Simulation summary

crystal, space group, system, theory, remark, result, experiment
Rb2Sn3O7, P-1, -, G0W0 with the Bethe-Salpeter equation (from r2SCAN), -, calculated Eg^opt (G0W0+BSE) 4.06 eV; G0W0-BSE energy of the first direct exciton 4.08 eV; calculated binding energy of the exciton associated with the optical gap 0.64 eV, -
InAsS, Pnma, -, vdW-DF3-opt2, -, heat of formation -0.34 eV atom⁻¹, -
PdGeSb, Pbca, -, r2SCAN meta-GGA, -, shear modulus 53 GPa; E-modulus 135 GPa, -
Cu2TeSe3, P21, -, HSE06+D3, -, atomic volume 19.3 Å³ per atom, -
powellite (CaMoO4), -, -, r2SCAN meta-GGA, -, calculated smallest valence-to-conduction band separation at the same k-point 3.81 eV, "band gap = 3.87 eV (powder, optical band gap)"
Ag16Ga7Al8VS32, I-4, -, r2SCANh, -, crystal density 4.25 g/cm3; energy relative to competing phases 6 meV atom⁻¹, -
MnCo2Ga8, Cmmm, -, r2SCAN meta-GGA, -, incompressibility 91 GPa, -
CsDyCdSe3, Cmcm, (010) surface, r2SCAN+rVV10, -, E_surf 0.32 J m-2, -
Cd5OS4, I-4m2, K dopant on a Cd site, "r2SCAN, against HSE06's band edges", -, "defect donor level below the conduction band edge 1.02 eV; EA − EV 0.72 eV; deepest defect energy level (above the VBM or below the CBM, whichever is closer) 0.72 eV; defect luminescence band maximum 0.49 eV; classical barrier for nonradiative carrier capture 0.10 eV", -
epsilon-FeSi, P213, -, r2SCAN+rVV10, -, incompressibility 203 GPa, "bulk modulus = 173 GPa (B20, ultrasonic spectroscopy)"
Cd4Te3Se, Pmm2, -, HSE06+D3, -, total magnetic moment per atom 0.00 μ_B/atom, -
Ti7SiN8, Fm-3m, O interstitial, r2SCAN meta-GGA, -, change in cell volume induced by one extra oxygen atom 13.9 Å³; change in the cell's net magnetic moment due to a single oxygen interstitial 0.00 Bohr magnetons, -
Ba2GeSb2, P21/c, -, r2SCAN meta-GGA, -, ε_elec from r2SCAN 11.64, -
anti-CdI2-type Ti2O, P-3m1, -, DFT (PBEsol), -, total magnetic moment per atom 0.00 μ_B/atom, -
TiS2, I41md, spin polarisation off, r2SCANh, -, calculated smallest valence-to-conduction band separation at the same k-point 0.46 eV; crystal density 3.15 g/cm3, "TiS2 (hexagonal, P-3m1): density = 3.22 g/cm³"
HgGaSbTe, R3m, start: HSE06, G0W0@HSE06, -, lowest direct QP gap from one-shot GW starting from HSE06 0.33 eV; Eg^dir − Eg (HSE06+G0W0) 0.00 eV, -
Sc6IrO12, R-3, Mg interstitial, r2SCAN meta-GGA, -, binding energy Eb of one inserted Mg atom 3.45 eV; voltage for inserting one magnesium atom 1.73 V; change in cell volume induced by one extra magnesium atom 7.2 Å³; change in the cell's net magnetic moment due to a single magnesium interstitial 0.00 Bohr magnetons, -
La3Pd3Au2, P-62m, -, r2SCAN meta-GGA, -, crystal density 9.94 g/cm3; energy relative to competing phases -23 meV atom⁻¹; cohesion energy 4.78 eV atom⁻¹; total density of states (TDOS) at EF 0.36 per eV per atom, -
IrSiTe, Pbca, -, r2SCAN meta-GGA, -, total magnetic moment per atom 0.00 μ_B/atom, -
scheelite ErVO4, -, -, HSE06 hybrid DFT, 4f levels left out, calculated smallest valence-to-conduction band separation at the same k-point 4.27 eV; calculated band gap including spin-orbit coupling 4.26 eV, -
Ag2PdF5, C2/c, -, r2SCAN meta-GGA, -, atomic volume 14.3 Å³ per atom, -
Hf4CN3, R-3m, (01-18) surface, the study of adsorption in HSE06+D4 (starting from r2SCAN's structures), -, E_ads(H) from HSE06+D4 -0.63 eV, -
Y7InV8O32, I-4, -, r2SCAN meta-GGA, -, crystal density 4.90 g/cm3; energy relative to competing phases 29 meV atom⁻¹; cohesion energy 6.46 eV atom⁻¹, -
Na2AgAlP2, Cmce, -, r2SCAN meta-GGA, -, ε_elec from r2SCAN 7.69, -
Mn3Al10, P63/mmc, (0001) surface, r2SCAN meta-GGA, -, E_surf 1.41 J m-2, -
Ir4Si5, P-4c2, -, r2SCAN+rVV10, -, crystal density 11.36 g/cm3; energy relative to competing phases 37 meV atom⁻¹; cohesion energy 6.72 eV atom⁻¹, -
SnWO4, Pnna, -, r2SCAN+rVV10, -, crystal density 7.49 g/cm3; energy relative to competing phases 0 meV atom⁻¹; cohesion energy 5.92 eV atom⁻¹, -
Ga2SbP, R3m, -, r2SCAN+rVV10, -, incompressibility 68 GPa, -
Fe4Ni3, P-1, (221) surface, RPBE, -, DFT-RPBE adsorption energy E_ads of H -0.54 eV; *CH3 adsorption energy ΔE from RPBE 0.61 eV; ΔE(*H) − ΔE(*CH3) (GGA-RPBE) -1.15 eV, -
SrAl2Sb2O7, R-3, -, r2SCAN+rVV10, -, atomic volume 15.8 Å³ per atom, -
Sc3GaN2, P63/mmc, -, r2SCAN+rVV10, -, incompressibility 141 GPa, -
CaCoSi2O6, C2/c, transition: Néel, r2SCAN+U fit to orders, -, molecular-field Néel point (fit to ordered spin states) 28 K; Curie–Weiss temperature ΘCW from exchange parameters fitted to magnetic orderings 13 K; width of the magnon spectrum from mapping the energies of magnetic orders onto a spin model 8 meV; magnon velocity from energy mapping 0.90 km/s, -